DFT results

ordered Ga0.4Al0.6As0.6Sb0.4(010) surface in Imm2, no. 44, 8.3 Å film by DFT (LDA) (remark: doubtful: it includes the strain energy of another functional's geometry) → surface energy 0.76 J/m2
Zn3AlAu2Sc3 in Cm, no. 8 by r2SCAN+SOC → calculated band gap 0.00 eV
Mg3ZnAl in C2/m, (110) surface, 8.4 Å film by HISS → calculated band gap 0.00 eV
AlCo3Mn2(100) surface in Cmmm, no. 65, 7.9 Å film by HISS → work function 4.26 eV
Al2Ni2PtCo in P4mm, no. 99, zinc at the cobalt position, 1 in 4 by hybrid DFT (HSE06) (remark: doubtful: it includes the strain energy of another functional's geometry) → substitution energy 0.08 eV
Al2Np in Fd-3m, no. 227, strontium at the neptunium position, 12.5% Sr by optB86b-vdW → density of states within about 0.4 eV of the Fermi level 1.754 states/eV per atom, spin polarisation near the Fermi level 66.96 %, net spin moment of the cell 29.55 μB, largest spin moment on one atom 3.883 μB
WTe2 in Pmn21, sheet, 2 layers by DFT (r2SCAN) → work function 4.62 eV [observed: WTe2 (Pmn21): work function = 4.9 eV ((001) face, laser ARPES)]
SnAg2SSe2 in Cmc21, no. 36 by DFT-PBEsol (remark: without LO-TO splitting) → highest zone-center phonon 287 cm-1
NiCo2TiSi5 in P3m1, no. 156, neutral silicon vacancy (site 5 of 5), 36-atom cell by DFT (r2SCAN) → mean outward shift of the defect site's first shell of neighbours -0.076 Å, largest shift of a host atom 0.302 Å
CuIrMg3(100) surface in Cmcm, no. 63, 4.4 Å film by hybrid DFT (HSE06) (remark: doubtful: it includes the strain energy of another functional's geometry) → surface energy 1.02 J/m2
NbN (niobium nitride) in P-62m, no. 189, neutral native nitrogen interstitial, 36-atom cell, N-rich by PET-MAD-S 1.6 (machine-learned potential) → formation energy 1.43 eV
NiRhLaP2(100) surface in P4/nmm, no. 129, 6.1 Å film by DFT-PBEsol → surface energy 1.39 J/m2
A15 triniobium aluminide in Pm-3n, no. 223 by r2SCAN+rVV10 → density of states within about 0.4 eV of the Fermi level 1.195 states/eV per atom
Pb7S2Se2Te3 in P-1, no. 2, aluminum at the lead position (next to 2 S and 4 Se), 1 in 14 by LAK → calculated widest gap near the Fermi level 1.007 eV, calculated gap between filled and empty levels 0.000 eV
NiFe2W(100) surface in I-4m2, no. 119, 5.4 Å film by HSEsol → magnetic moment 1.27 μB/atom
Ti3PN in Cmcm, no. 63 by BEEF-vdW → density of states within about 0.2 eV of the Fermi level 0.451 states/eV per atom